We ran r²SCAN on tetragonal LiAg2NbSe4 (#111) and found that its hole mass (harmonic mean over directions) is 0.725 m_e. We ran r²SCAN on monoclinic ordered In0.75Al0.25As0.25Sb0.75 (#6) and found that its mean distance from the Al site to its 4 nearest neighbours is 2.664 Å. When cubic Sn6SiO8 (#216) (under 5 GPa pressure) is calculated with HSE06, the volume is 16.9 Å³/atom. In experiments on Sn6SiO8 (P63mc) at ambient pressure, the volume is 18.77 Å³/atom (diffraction). When tetragonal Cd3Zr (#123) is calculated with PBEsol, the resistivity from phonons at 300 K (in the basal plane) is 9.906 μΩ cm, the resistivity from phonons at 300 K (along c) is 18.30 μΩ cm, the electron-phonon coupling constant λ is 0.271 and the electrons' mean free path at 300 K is 11.93 nm. When hexagonal Zr3Ir2PdAl3 (#189) is calculated with r²SCAN, the energy of formation is -0.97 eV/atom. When tetragonal TiTaN (#123) is calculated with PBEsol, the density of states within about 0.2 eV of the Fermi level is 0.365 states/eV per atom, the mean Fermi velocity is 3.781 10⁵ m/s, the Drude plasma energy (mean over directions) is 4.298 eV, the Drude plasma energy (in the basal plane) is 4.470 eV, the Drude plasma energy (along c) is 3.932 eV and the resistivity times mean free path, ρλ (mean over directions) is 13.19 10⁻¹⁶ Ω m². When tetragonal ZrTa2Si2 (#127) is calculated with rVV10, the volume is 16.8 Å³/atom. When Rb2PbZnF6 (Fm-3m) (at 2.5 GPa) is calculated with PBEsol, the lowest optical phonon at the zone centre (negative if imaginary) is -72.34 cm⁻¹, the mean electronic relative permittivity is 2.755, the long-wavelength refractive index (mean over directions) is 1.660 and the birefringence (extraordinary less ordinary index) is 0.000. When Ag2CdGeTe2Se2 (C2) (+1.5% biaxial strain in the (100) plane, other dimensions held) is calculated with r²SCAN (remark: without LO-TO splitting), the top optical phonon is 243 cm-1. When TiNbWAl9 (Fmm2) is calculated with rev-vdW-DF2, the volume is 15.5 Å³/atom. When cubic LaAlF6 (#225) is calculated with AM05, the mean electronic relative permittivity is 1.972, the long-wavelength refractive index (mean over directions) is 1.404 and the birefringence (extraordinary less ordinary index) is 0.000. When Ba3Ti2O7 (Fmm2) (-0.75% uniaxial strain along [010]) is calculated with PBEsol, the volume is 14.0 Å³/atom. We ran HISS on Ga5P3Sb2 (R3m) (-0.8% uniaxial strain along [11-20]) and found that its calculated band gap is 0.77 eV. When tetragonal AgCd2GaSe4 (#121) is calculated with PET-OMAD-S (machine-learned potential), the lowest optical phonon at the zone centre (negative if imaginary) is 38.12 cm⁻¹, the mean lattice thermal conductivity at 300 K is 2.687 W/(m K), the lattice thermal conductivity across the c axis at 300 K is 2.702 W/(m K), the lattice thermal conductivity along the c axis at 300 K is 2.656 W/(m K) and the mean lattice thermal conductivity at 300 K with a single isotope of each element is 2.707 W/(m K). We ran PET-OMat-S (machine-learned potential) on Pt8Sn (I4/mmm) (remark: without LO-TO splitting) and found that its top optical phonon is 166 cm-1. We ran HSE06+BSE on monoclinic SrZrSi2O7 (#5) and found that its binding energy of the lowest direct exciton is 1.441 eV, its energy of the lowest bright exciton is 5.314 eV and its refractive index at 589 nm with excitons is 1.893. We ran r²SCAN on hexagonal TaAs2 (#181) and found that its calculated band gap is 0.00 eV. We ran LDA on monoclinic FeIrRh3 (#8) (remark: not the ground state) and found that its net moment is 0.55 μB/atom. We ran rVV10 on monoclinic ordered Hf0.5Zr0.5SeTe (#8) (+3% isotropic strain within the (100) plane) and found that its lowest optical phonon at the zone centre (negative if imaginary) is 53.26 cm⁻¹. We ran rev-vdW-DF2 on CdZn2WAs4 (I-42m) and found that its volume is 24.8 Å³/atom. We ran HSE06 on HfRuIr6 (P4/mmm) and found that its calculated band gap is 0.00 eV. We ran LDA on eta-AuSn4 (#68) (ε_[100] = +1.5%, uniaxial) and found that its calculated band gap is 0.00 eV. We ran LDA on CrGeN2 (P63/mmc) and found that its density of states within about 0.2 eV of the Fermi level is 0.344 states/eV per atom. We ran PET-OMat-S (machine-learned potential) on orthorhombic MnFe2Si3 (#65) and found that its shear modulus (Hill average) is 91.24 GPa, its Young's modulus (Hill average) is 232.4 GPa, its Poisson's ratio (Hill average) is 0.274, its longitudinal speed of sound in a polycrystal is 7.478 km/s, its transverse speed of sound in a polycrystal is 4.175 km/s and its elastic Debye temperature is 584.6 K. We ran r²SCAN on rhombohedral CaPdZnGa (#160) and found that its resistivity times mean free path, ρλ (in the basal plane) is 9.633 10⁻¹⁶ Ω m² and its resistivity times mean free path, ρλ (along c) is 25.82 10⁻¹⁶ Ω m². We ran PET-OMat-S (machine-learned potential) on rhombohedral MgCd3Zn3Te7 (#160) and found that its shear modulus (Hill average) is 15.34 GPa, its Young's modulus (Hill average) is 40.41 GPa, its elastic constant C11 is 59.48 GPa, its elastic constant C12 is 26.26 GPa, its elastic constant C13 is 22.81 GPa and its elastic constant C33 is 69.78 GPa. When monoclinic Zr2GaS4 (#10) is calculated with PBEsol, the phonon-limited resistivity at 300 K is 90.4 μΩ cm. We ran PBEsol on orthorhombic ordered Mg0.5Cd0.5Se0.5S0.5 (#25) (-1.5% isotropic strain within the (001) plane) and found that its volume is 19.7 Å³/atom. When orthorhombic ordered InP0.2As0.6Sb0.2 (#44) is calculated with r²SCAN, the density is 5.414 g/cm³, the mean distance to the nearest neighbour is 2.649 Å, the lattice constant a is 4.359 Å, the lattice constant b is 4.359 Å, the lattice constant c is 30.72 Å and the mean distance from the In site to its 4 nearest neighbours is 2.668 Å. When Na (Im-3m) (-0.75% biaxial strain in the (111) plane) is calculated with PBEsol, the phonon-limited resistivity at 300 K is 3.6 μΩ cm. In the lab, unstrained Na (Im-3m) shows a resistivity of 4.76 μΩ cm (printed as conductivity). When cubic CrPd3 (#221) (in the CrRh3 lattice) is calculated with rVV10+SOC, the calculated band gap is 0.00 eV. When AlN (R3m) (+1.6% uniaxial strain along [0001], other dimensions held) is calculated with rSCAN, the energy relative to the unstrained cell is 3.625 meV/atom and the uniaxial stress, positive in tension is 7.062 GPa.